First-principles data

crystal & symmetry & case & theory & K_0 [GPa] & measured \\
\hline
InBPAs & Pmm2 & - & PBEsol & 90 & - \\
monoclinic Hf10PbSi & C2/m, no. 12 & - & PBEsol & 113 & - \\
orthorhombic Ca2ZrO4 & Pbam, no. 55 & - & PBEsol & 132 & - \\
monoclinic Ca3In3S3ICl2 & Cm, no. 8 & - & rVV10 & 21 & - \\
NbVW & P-3m1 & - & HSE06 & 229 & - \\
orthorhombic CaLaPdAg & Amm2, no. 38 & - & MACE-MPA-0 (machine-learned potential) & 49 & - \\
CuHg2ScTe4 & Cm & - & MACE-MPA-0 (machine-learned potential) & 35 & - \\
FeAsS & P21/c & at 4.5 GPa & PBEsol & 186 & FeAsS (P21/c): bulk modulus 123 GPa (powder, synchrotron X-ray diffraction in a diamond anvil cell to 28.2 GPa) \\
orthorhombic FeAu5 & Cmmm, no. 65 & - & EAM (force field) & 178 & - \\
trigonal In2Au2Sn & P-3m1, no. 164 & - & PBEsol & 70 & - \\
CdZn5STe4Se & Cm & - & PET-OMAD-S (machine-learned potential) & 52 & - \\
orthorhombic Sc3InYN5 & Imm2, no. 44 & - & PET-OMAD-S (machine-learned potential) & 185 & - \\
orthorhombic V2H & C222, no. 21 & - & PBEsol & 201 & VH0.5 (alloy): bulk modulus 193.5 GPa (298 K, DAC XRD compression) \\
monoclinic Ag2AuCu2 & Cm, no. 8 & - & PBEsol & 146 & - \\
orthorhombic Ag2ZnGa & Cmmm, no. 65 & - & PBEsol & 100 & - \\
BiTeS & C2/m & - & LDA & 39 & - \\